When a Gd substitutional on vanadium in tetragonal lanthanum vanadate (1 in every 6 substituted) is calculated with HSE06, the computed largest energy gap near the Fermi level is 1.868 eV, the computed ε(lowest unoccupied) − ε(highest occupied) is 1.370 eV, the M_tot per cell is 5 μB and the largest atomic spin magnetic moment is 6.662 μB. In experiments on undoped LaVO4 (monoclinic monazite, P21/c), the band gap is 3.4 eV (powder, 300 K, diffuse reflectance).